At the LDA level, ScMnGa (P4/nmm) shows an orbital contribution to the magnetic moment of the most magnetic element of 0.023 Bohr magnetons and a Poisson's ratio (Hill) of 0.357. According to optB88-vdW, Sr2HfNbO6 (P4/mmm) has a calculated electronic band gap of 0.00 eV. According to r2SCAN+D3(BJ), C4H12CuN2O6 (C2/c) has a mean atomic volume of 8.0 Å3/atom. As measured, C4H12CuN2O6 (C2/c) has a volume of 8.51 Å³/atom (diffraction). According to r2SCAN, TiSe2 (P42/mnm) has a mean atomic volume of 22.7 Å3/atom. As measured, TiSe2 (P-3m1) has a volume of 21.60 Å³/atom (diffraction). According to LDA, gray As (R-3m) has a lowest optical phonon frequency at Γ (imaginary shown as negative) of 165.2 1/cm. At the r2SCAN level, Mo5C3 (I4/mcm) (at 4 GPa) shows a length of lattice vector a of 8.500 Å, a length of lattice vector c of 5.045 Å, a ρ_calc of 9.399 g/cm³, a ⟨dNN⟩ of 2.281 Å and a ⟨d⟩ from the C site to its 10 NNs of 2.453 Å. According to vdW-DF2, Ni5Cu7 (P3m1) ((0001) biaxial strain, ε = -2.4%) has a DOS within ~0.4 eV of EF of 0.927 states/eV per atom, a near-EF spin polarization of -21.46 % and a largest on-site spin moment of 0.330 Bohr magnetons. According to HSE06, AgAlS2 (P3m1) (applied [1-100]–[0001] shear of +3%) has a calculated electronic band gap of 2.84 eV. Experiment gives unstrained AgAlS2 (I-42d) a band gap of 3.13 eV (single crystal, room-temperature gap). At the r2SCAN level, SrN6 (P21/m) (+1.5% uniaxial strain along [100]) shows a median optical transition energy E_med of 6.170 eV, a strain energy Es of 0.585 meV atom⁻¹ and a uniaxial stress (tension positive) of 1.016 GPa. According to PET-OMat-S+D3(BJ) (machine-learned potential), HgGa2SSe3 (P1) has a mean atomic volume of 24.8 Å3/atom. According to HLE17, Ba2PrRuO6 (P4/mmm) (+1.5% uniaxial strain along [100]) (remark: doubtful) has a DOS within ~0.2 eV of EF of 0.378 states/eV per atom and a near-EF spin polarization of 24.02 %. At the HSE06 level, PbHg4S5 (P3m1) (remark: doubtful: it includes the strain energy of another functional's geometry) shows an E_f of -0.23 eV atom⁻¹.